rock-salt scandium nitride
functional: DFT-PBE
volume: 11 Å³ per atom
measured: volume 11.39 Å³/atom (diffraction)

W2Mo (Fmmm)
functional: DFT-PBE
volume: 16 Å³ per atom